First-principles data

Compound & Symmetry & Case & Functional & Result & lab value \\
\hline
ilmenite NaBiO3 & R-3 & at 3 GPa & DFT (PBEsol) & atomic volume 14.1 A^3/atom & NaBiO3 (R-3) at ambient pressure: volume = 14.31 Å³/atom (diffraction) \\
orthorhombic HfMoTiN$_3$ & Imm2 & (001) plane strained biaxially by +3% & DFT (PBE) & longest center-to-vertex distance in the Mo coordination polyhedron 2.295 angstrom; strain component in the direction normal to (001) -2.665 % & - \\
tetragonal Hf$_2$ZrTiS$_8$ & I$\bar{4}$2m & - & SevenNet-0 (machine-learned potential) & C$_{11}$ 171.0 GPa; C$_{12}$ 87.65 GPa; C$_{13}$ 72.83 GPa; C$_{33}$ 141.3 GPa; C$_{44}$ 9.03 GPa & - \\
tetragonal tungsten digermanide & I4/mmm & shear strain of +1.5% between the [100] and [001] directions & DFT (PBEsol) & near-Fermi-level density of states (DOS, window half-width ≈ 0.2 eV) 0.283 states/eV per atom; average Fermi velocity 4.671 10⁵ m/s; elastic strain energy 1.537 meV/atom; shear stress τ 2.254 GPa & - \\